Formula & Symmetry & Theory & Cell volume per atom [Å³ per atom] & lab value \\
\hline
D019 Ni$_{3}$Sn & - & r²SCAN & 12.5 & volume 12.89 Å³/atom (diffraction) \\
PbSeO3 & P21/m & r2SCAN+rVV10 & 15.5 & volume 16.00 Å³/atom (diffraction) \\
Ga8Te7Se5 & Pm & r2SCAN+rVV10 & 30.6 & - \\
BeAl2SiO6 & I41/amd & r²SCAN & 8.5 & - \\